compound	symmetry	system	observed	theory	remark	result
GeSb2Te4	No. 160	-	-	r2SCAN+rVV10	-	compression modulus 33 GPa
AgCdInSe3	No. 8	-	-	r2SCAN+rVV10	-	formation enthalpy -0.56 eV per atom
NaCuZrSe3	No. 62	-	-	r2SCAN	-	formation enthalpy -1.26 eV per atom
zinc-blende CdS	F-43m	neutral Cd vacancy	-	r2SCAN+rVV10	-	net magnetic moment of the vacancy supercell relative to the pristine supercell 0.00 μB
Gd3CuO6	No. 206	-	-	r2SCAN+rVV10	-	formation enthalpy -2.83 eV per atom
KBiSe2	No. 166	-	volume = 30.22 Å³/atom (298 K, diffraction)	r2SCAN+rVV10	-	mean atomic volume 30.0 Å³/atom
AgCd2AlTe4	I-42m	Na on Cd's site	-	the study of a defect (r2SCAN+rVV10, against HSE06's band edges)	-	formation energy of the dopant with the Fermi level at midgap 0.42 eV
Sc5Te	No. 123	-	-	r2SCAN+rVV10	the magnetic order is undecided	max. atomic moment 0.22 μB; magnetization 0.03 T; absolute spin polarisation at the Fermi level 4 %; energy change from FM to the most stable non-FM ordering 2 meV per magnetic atom